{"compound": "ordered Mg0.75Hg0.25O", "space_group": "Pmm2", "method": "GGA-PBEsol", "bulk modulus B0 [GPa]": 123}
{"compound": "ordered LaGe0.5Si0.5", "space_group": "Amm2", "method": "GGA-PBEsol", "bulk modulus B0 [GPa]": 70}
{"compound": "HfZrCr2Mo2", "space_group": "Imm2", "method": "HSE06 hybrid DFT", "bulk modulus B0 [GPa]": 205}
{"compound": "LaZnCd", "space_group": "P63/mmc", "method": "PET-OMat-S (machine-learned potential)", "bulk modulus B0 [GPa]": 47}
{"compound": "PbSnZn2Te4", "space_group": "C2/m", "method": "GGA-PBEsol", "bulk modulus B0 [GPa]": 53}
{"compound": "Co2LiSn", "space_group": "Fm-3m", "method": "HSE06 hybrid DFT", "remark": "doubtful: a missing or small moment may come from starting with too little spin, or none", "bulk modulus B0 [GPa]": 143}
{"compound": "Hg2ZnSeTe2", "space_group": "I-4m2", "method": "GGA-PBEsol", "bulk modulus B0 [GPa]": 47}
{"compound": "Sn2SiN4", "space_group": "P21/m", "method": "GGA-PBEsol", "bulk modulus B0 [GPa]": 152}
{"compound": "zircon-type ScVO4", "space_group": "I41/amd", "expt.": "bulk modulus = 178 GPa (zircon, 300 K, high-pressure powder XRD)", "method": "GGA-PBEsol", "bulk modulus B0 [GPa]": 161}
{"compound": "SbB3P2As2", "space_group": "P3m1", "method": "GFN1-xTB (tight binding)", "bulk modulus B0 [GPa]": 133}
{"compound": "rocksalt NaH", "expt.": "bulk modulus = 19.4 GPa (powder, high-pressure X-ray diffraction)", "method": "PET-OMAD-S (machine-learned potential)", "bulk modulus B0 [GPa]": 22}
{"compound": "SnCdZnO3", "space_group": "P-3m1", "method": "SevenNet-l3i5 (machine-learned potential)", "bulk modulus B0 [GPa]": 128}